crystal	space group	case	functional	remark	result	experiment
pyrite-type MgF2	-	-	PBEsol	-	average volume per atom 10.0 Å^3/atom	MgF2 (P42/mnm): volume = 10.73 Å³/atom (diffraction)
Al2BiSbTe4	P2/m, monoclinic	pressure: 1 GPa	LDA	-	N(E) within ~0.2 eV of EF 0.444 states/eV per atom	-
SiGe4C	I-4m2, tetragonal	pressure: 3 GPa	LDA	-	min. optical phonon freq. at Γ (imag. as negative) 83.03 cm^-1	-
GaAlB2Sb4	Pmm2, orthorhombic	-	LDA	without LO-TO splitting	highest phonon wavenumber at q = 0 (without LO–TO splitting) 529 cm^-1	-
TiNbWRu	Pmmm, orthorhombic	-	TM	-	ΔEf -0.28 eV per atom	-
Ge2Sn3	R3m	-	PBEsol	-	ΔEf 0.04 eV per atom	-
BeMgZn2S4	P-42m	-0.5% biaxial strain in the (100) plane	r2SCAN	-	unit-cell edge length c 5.235 Å; volumetric mass density 3.225 g/cm3; average nearest-neighbor distance 2.228 Å; d_min(S–first shell) 2.149 Å; maximum first-shell S–neighbour separation r_max 2.406 Å; (100) out-of-plane strain 0.551 %	-
Mg2CuAgSb2	P-4m2, tetragonal	-	r2SCAN	-	incompressibility 71 GPa	-
SrIrCuZn	R3m, rhombohedral	-	PET-MAD-S 1.6 (machine-learned potential)	-	incompressibility 72 GPa	-
Rb2Li2SeTe	P4mm, tetragonal	lattice fixed to that of K2Li2SeTe	PBEsol	without LO-TO splitting	highest phonon wavenumber at q = 0 (without LO–TO splitting) 363 cm^-1	-
Lu2OSeF2	R-3m, rhombohedral	ε_biax = +2% in the (11-20) plane, all other strains zero	PBEsol	-	average in-plane stress (tensile positive) 4.872 GPa	-
Ti3S4Te2	P3m1, trigonal	-	rVV10	-	average volume per atom 22.4 Å^3/atom	-